Simulation summary

## BaSiO3 (space group P212121)
r²SCAN, of the electrons alone, at long wavelengths results
refractive index: 1.686
linear birefringence: 0.005
observed: refractive index 1.67

## RbSb(CO₃)F₂ (space group P1)
GW (G0W0 from r²SCAN) results
calculated band gap Eg: 7.22 eV

## RaOs₂B₂ (space group I4/mmm)
r²SCAN+rVV10 results
solar absorptance of a flat surface: 63 %
LSPR quality factor −ε′/ε″ (λ = 633 nm): 0.00
reflectance (633 nm): 34 %
visible light transmission (VLT) at 10 nm film thickness: 43 %
reflectance contrast between polarisations at 633 nm: 6 points
Ep,mid/Ep,max of the three principal plasma energies: 1

## Y₃C₃SCl (space group C2/m)
r²SCAN+rVV10 results
plasma frequency averaged over directions in the layer plane: 4.75 eV

## Ni₂PdAl₂ (space group I4/mmm)
DFT (r2SCAN) results
ΔHf: -0.64 eV atom⁻¹

## CsIBrF (space group P4mm)
r²SCAN+rVV10 results
magnetization M: 0.00 μB per atom

## zinc-blende ZnSe (space group F-43m)
DD-r²SCANH with spin-orbit coupling results
bandgap difference (lowest direct − fundamental, DD-r2SCANH): 0.00 eV

## Mg₄ScO₄N (space group I4/m)
DFT (r2SCAN) results
calculated Kane energy EP of the lowest direct interband transition: 0.22 eV

## Ni3S8 (space group R-3), wavelength: 633, thickness: 200
DFT (r2SCAN) results
b*: 7
chroma: 7
solar absorptance of a flat surface: 62 %
visible light transmission (VLT) at 200 nm film thickness: 0.0 %
width of the photon-energy interval showing hyperbolic behaviour: 0.00 eV
reflectance contrast between polarisations at 633 nm: 8 points

## CdGa₂SiAs₄ (space group I4̄2m)
hybrid DFT (HSE06) results
calculated band gap Eg: 1.14 eV

## Y₃SnB (space group Pm3̄m)
r²SCAN+rVV10 results
magnetization M: 0.00 μB per atom

## ZnGa2Te4 (space group P-42m)
DFT (r2SCAN) results
mass per unit volume: 5.55 g/cc
energy above the lowest-energy combination of other phases: 8 meV per atom
cohesive energy per atom: 2.78 eV atom⁻¹
observed: ZnGa2Te4 (phase not stated): density 5.67 g/cm³ (defect chalcopyrite structure uncertain)

## HfSeIBr (space group Pnma)
r²SCAN+rVV10 results
ΔHf: -1.38 eV atom⁻¹

## Th₂CN (space group I4₁/amd)
PBEsol, quasi-harmonic to first order results
average linear thermal expansion coefficient from 300 to 1000 K calculated with PBEsol: 6.1 ppm/°C
direction-averaged linear CTE at 300 K from PBEsol: 5.8 ppm/°C
GGA-PBEsol mean Grüneisen coefficient at 300 K: 1.31
thermal pressure coefficient αK_T at 300 K (PBEsol): 2.80 MPa/K

## RbTaO3 (space group Amm2)
DFT (r2SCAN) results
calculated band gap Eg: 2.82 eV

## Bi₂Te₃ (dibismuth tritelluride) (space group R3̄m)
DFT (PBE) results
remark: without LO-TO splitting
highest optical phonon frequency at Γ: 137 cm⁻¹
observed: highest zone-centre phonon 134 cm⁻¹ (tetradymite, Raman spectroscopy)

## BaSbS₃ (space group P2₁/c)
DFT (r2SCAN) results
magnetization M: 0.00 μB per atom

## Tl₂La₂SnTe₅ (space group Cm)
r²SCAN+rVV10 results
magnetization M: 0.00 μB per atom

## RhPdPbSb (space group P3m1)
DFT (PBEsol) results
ΔHf: -0.31 eV atom⁻¹

## BaMgSbH (space group P4/nmm)
G0W0 with spin-orbit coupling results
calculated band gap Eg: 1.74 eV

## KSbTe₂ (space group R3̄m), temperature: 600, bands: hse06, doping: 20
Boltzmann transport with scattering in proportion to the density of states (r²SCAN's bands fitted to HSE06's, with spin-orbit coupling) results
S (n-type, 10²⁰ cm⁻³, 600 K, τ ∝ 1/DOS): -36 μV K⁻¹
p-type Seebeck coefficient S (10²⁰ cm⁻³, 600 K, DOS-proportional scattering): 375 μV K⁻¹

## PdAg₂Hg (space group P4/mmm)
DFT (PBEsol) results
magnetization M: 0.00 μB per atom

## TlCu₄Se₃ (space group P4/mmm)
DFT (r2SCAN) results
magnetization M: 0.00 μB per atom

## ThAu2Si2 (space group I4/mmm)
DFT (r2SCAN) results
mass per unit volume: 11.83 g/cc
energy above the lowest-energy combination of other phases: 2 meV per atom
cohesive energy per atom: 4.98 eV atom⁻¹
Fermi-level density of states: 0.30 per eV per atom

## MnPS₃ (manganese thiophosphate) (space group C2/m)
r²SCAN+rVV10 results
maximum atomic magnetic moment μ_max: 4.33 μB
magnetic polarization J: 0.00 T
energy gain of the FM state over the most stable alternative spin configuration: -59 meV per magnetic atom
observed: ordered moment 4.43 μB (monoclinic layered, antiferromagnetic, for Mn, neutron powder diffraction)

## Li₂PdSb (space group F4̄3m)
DFT (r2SCAN) results
volume per atom: 16.0 Å3/atom

## Ba₂SnBrF₅ (space group P4mm)
DFT (r2SCAN) results
mass per unit volume: 5.21 g/cc
energy above the lowest-energy combination of other phases: 3 meV per atom
cohesive energy per atom: 4.82 eV atom⁻¹

## Rb₂AgPdCl₅ (space group P4/mmm)
an optimally tuned hybrid (PBE-based) results
tuned short-range Hartree–Fock exchange fraction: 25.5 %
spatial spread of the Wannier orbital on which the hybrid functional is tuned: 1.01 Å²

## CuMgF5 (space group C2/c)
DFT (r2SCAN) results
ΔHf: -2.49 eV atom⁻¹

## CsZnSiTe3 (space group C2/m)
DFT (PBEsol) results
magnetization M: 0.00 μB per atom

## cubic PbHfO3 (space group Pm-3m)
hybrid DFT (HSE06) results
calculated Eg (direct): 3.51 eV
observed: PbHfO3 (perovskite, Pbam): band gap 3.4 eV (optical measurement)

## Al4CrO5(OH)5 (space group P21/m)
a symmetry test for polarity (on r²SCAN+rVV10's structure) results
intrinsic ferroelectric switching field Esw: 0.0 MV/cm